MoP2 in Cmc21
functional: HISS
density of states within about 0.2 eV of the Fermi level: 0.108 states/eV per atom

intermetallic YAuBi2 in P4/mmm, No. 123, neutral V_Y, 32-atom supercell
functional: vdW-DF-cx
density of states within about 0.4 eV of the Fermi level: 0.498 states/eV per atom

intermetallic Co3Ni in Pmmn, No. 59
functional: r2SCAN
formation energy: 0.0 eV per atom

Fe2Al in P-3m1
functional: LDA
formation energy: -0.2 eV per atom

intermetallic CrRh3(111) surface in Pm-3m, No. 221, 8.6 Å thick film
functional: LDA (VWN)
magnetic moment: 0.4 μB per atom

scandium titanium rhodium boride (Sc2TiRh5B2) in P4/mbm, No. 127, Se_B, 1 out of 8
functional: r2SCAN+SOC
substitution energy: 1.8 eV

intermetallic YbHgSn(11-20) surface in P63mc, No. 186, 7.2 Å thick film
functional: HSE06
remark: doubtful
electron affinity: 4.0 eV

cubic ReO3
functional: PBEsol
volume: 13 Å³ per atom
observed: volume = 13.02 Å³/atom (diffraction)